First-principles data

VHfLi2 in Pmmm, orthorhombic; DFT (PBEsol); calculated electronic band gap 0.00 eV
BiScSe2Te, 2D form, 2L, θ = 180°, Te aligned over a subsurface Se atom; PBE+D3(BJ) (remark: doubtful); ionization potential (IP) 3.91 eV
NiCoLaGe2 in P4/nmm, tetragonal, 1:1 superlattice; DFT (PBE); near-Fermi-level density of states (DOS, window half-width ≈ 0.4 eV) 0.815 states/eV per atom; spin polarisation near the Fermi level 3.85 %; largest atomic spin magnetic moment 0.615 Bohr magnetons
Zn2Mg2S3Te in Pmm2, orthorhombic; PET-MAD-S 1.6+D3(BJ) (machine-learned potential); V/N 22.9 A^3/atom
WMoCo3Ni3 in P-6m2, 1 + 1 superlattice; DFT-LDA; near-Fermi-level density of states (DOS, window half-width ≈ 0.4 eV) 0.943 states/eV per atom
Zn3Hg2CdSe3S3 in Cm, monoclinic, 1:1 superlattice; DFT (PBE) (remark: doubtful: the gap is so narrow that the bands may be crossed or inverted); calculated electronic band gap 0.04 eV
GaN; mBJ; calculated electronic band gap 2.92 eV; vs lab value: band gap = 3.4 eV (wurtzite, at Γ)
GaVScAs in Pmn2_1, orthorhombic; PET-OMAD-S (machine-learned potential); ΔHf -0.53 eV per atom
RbAgY2F8 in P21/m, 2 + 2 superlattice; DFT (PBEsol); electron band mass 0.87 m₀
NbVTaCN2 in Amm2, orthorhombic, 1:1 superlattice; DFT-LDA; calculated electronic band gap 0.00 eV
SnZrSe2S2 in Cmmm, orthorhombic, 1:1 superlattice; SCAN (remark: doubtful: it includes the strain energy of another functional's geometry); ΔHf -0.89 eV per atom
Nb2Ta4C3N3 in P-62m, hexagonal, 1:1 superlattice; PET-OMat-S (machine-learned potential); modulus of rigidity (Hill average) 185.4 GPa; isotropic Young's modulus in the Voigt–Reuss–Hill (VRH) scheme 462.6 GPa; elastic constant C11 547.4 GPa; elastic constant C12 172.3 GPa; elastic constant C13 149.6 GPa; elastic constant C33 721.6 GPa
WSSe, 2D form, 180°-twisted bilayer with S in the hollow position; HSE06@PBE; calculated Eg^dir 1.709 eV
MnCo in P-6m2, hexagonal; RPBE; near-Fermi-level density of states (DOS, window half-width ≈ 0.4 eV) 1.344 states/eV per atom
GaSe, 2D form, 2L, parallel, top-layer Se over bottom-layer Ga; HSE06 hybrid DFT; electron affinity 3.45 eV
Mg2TeSe in P4/nmm, 4 + 4 superlattice; DFT (PBEsol); V/N 23.5 A^3/atom
CrVTiN3 in P-3m1, trigonal; PET-OMat-S (machine-learned potential); V/N 9.0 A^3/atom
NiPtSe2, 2D form, 180°-twisted bilayer, Se-on-Ni stacking; PBE+D3(BJ); near-Fermi-level density of states (DOS, window half-width ≈ 0.2 eV) 0.608 states/eV per atom; interlayer binding energy Eb of the two sheets 0.704 J m-2
HfSiO4 in F-43m, cubic; SevenNet-l3i5 (machine-learned potential); V/N 23.4 A^3/atom; vs lab value: HfSiO4 (I41/amd): volume = 10.73 Å³/atom (diffraction)
Ge4SSeTe2 in Pm; rev-vdW-DF2; V/N 25.4 A^3/atom
Ni2Mn2SeSTe2 in P3m1, trigonal, 1:1 superlattice; DFT (PBE) (remark: doubtful); ΔHf -0.21 eV per atom
RuNiSi4 in P4/nmm, tetragonal, 2:2 superlattice; DFT (PBEsol); calculated electronic band gap 0.00 eV
Cu; DFT (PBEsol); V/N 11.3 A^3/atom; vs lab value: volume = 11.83 Å³/atom (diffraction)
Mg3Zn3SSe5 in Cm, 1 + 1 superlattice; r2SCAN meta-GGA; ρ_calc 4.040 g cm⁻³; mean distance to the closest neighbouring atom 2.452 Å; a 7.035 Å; cell parameter along the b axis 12.19 Å; lattice parameter c 7.070 Å; lattice parameter β (conventional cell) 109.3 °
LaGdO3 in P3m1, trigonal; DFT (PBEsol); V/N 14.9 A^3/atom
GaInTe2, 2D form, 180°-twisted bilayer, Te-on-In stacking; PET-OMAD-S+D3(BJ) (machine-learned potential); interlayer binding energy Eb of the two sheets 0.497 J m-2
TaWSe4 in P-6m2; r2SCAN meta-GGA; near-Fermi-level density of states (DOS, window half-width ≈ 0.4 eV) 0.348 states/eV per atom
alpha-FeSO4 in Cmcm, orthorhombic; DFT (PBE); a 5.299 Å; cell parameter along the b axis 8.105 Å; lattice parameter c 6.717 Å; ρ_calc 3.498 g cm⁻³; mean distance to the closest neighbouring atom 1.577 Å; average nearest-neighbor distance around Fe (CN = 6) 2.161 Å; vs lab value: density = 3.65 g/cm³ (α, CrVO4 type, powder, X-ray density)
LaGdGe2Sn2 in Pmm2, orthorhombic, 2:2 superlattice; MACE-MPA-0 (machine-learned potential); ΔHf -0.50 eV per atom
BiSbSTe2, 2D form, 2L, parallel, top-layer Te over bottom-layer Sb; PBE+D3 (remark: doubtful); electron affinity 4.33 eV
PdNiPt2Si2 in P-4m2, tetragonal, 2:2 superlattice; DFT (PBEsol); V/N 14.5 A^3/atom
ZrS2, sheet, two layers, turned 180°, S over S; rev-vdW-DF2; electron affinity 5.62 eV